Calculated properties

In experiments on GeS (Pnma), the electron affinity is 4.11 eV (photoemission ionisation energy minus band gap). When a free-standing 2D crystal of alpha-GeS (2 monolayers) is calculated with vdW-DF-cx, the CBM depth below vacuum is 3.46 eV.

We ran PBE+D3(BJ) on a free-standing 2D crystal of rhombohedral Hf3S5Se (space group R3) (2 monolayers) and found that its CBM depth below vacuum is 5.14 eV.